When IrCuBe2 (Fm-3m) is calculated with isotropic Eliashberg theory in PBEsol, the superconducting temperature by isotropic Eliashberg theory is 0.0 K. When Zn2B2O5 (P-1) is calculated with DD-r²SCANH with spin-orbit coupling, the calculated band gap is 7.48 eV. We ran DFT (r2SCAN) on LiCuO (I4/mmm) and found that its volume is 11.2 Å³ per atom. As measured, it has a volume of 11.50 Å³/atom (diffraction). When TlYSe2 (R3m) is calculated with r²SCAN+rVV10, the hole mass in the heaviest direction is 0.49 mₑ, the holes' distance to the next band at their edge is 0.88 eV, the electrons' least distance to the next band, among the states near their edge is 0.67 eV, the holes' least distance to the next band, among the states near their edge is 0.79 eV, the distance from the electrons' edge to the other spin's is 0.00 eV and the distance from the holes' edge to the other spin's is 0.00 eV.